First-principles data

When Br3 Cs1 V1 (P63/mmc) is measured, the volume is 31.36 Å³/atom (diffraction). We ran LDA on Br3 Cs1 V1 (space group P6_3/mmc) and found that its average volume per atom is 28 Å³/atom.

Experiment gives HgS (F-43m) an optical gap of 0.54 eV (film, absorption edge from transmission and reflection). When metacinnabar (mercury sulfide) is calculated with HSE06, the calculated bandgap is 0.4 eV.

We ran r2SCAN on diyttrium carbide (space group R-3m) and found that its density of electronic states g(E) within roughly 0.2 eV on either side of the Fermi level is 0.778 states/eV per atom, its mean Fermi velocity ⟨vF⟩ is 2.338 10⁵ m/s, its ħω_p (directional average) is 2.329 eV, its in-plane Drude plasma frequency is 2.671 eV, its ħω_p,c is 1.419 eV and its direction-averaged ρλ is 21.25 10⁻¹⁶ Ω m².

We ran PBE on CsCl-type LuMg and found that its density of electronic states g(E) within roughly 0.2 eV on either side of the Fermi level is 1.069 states/eV per atom and its mean Fermi velocity ⟨vF⟩ is 4.040 10⁵ m/s.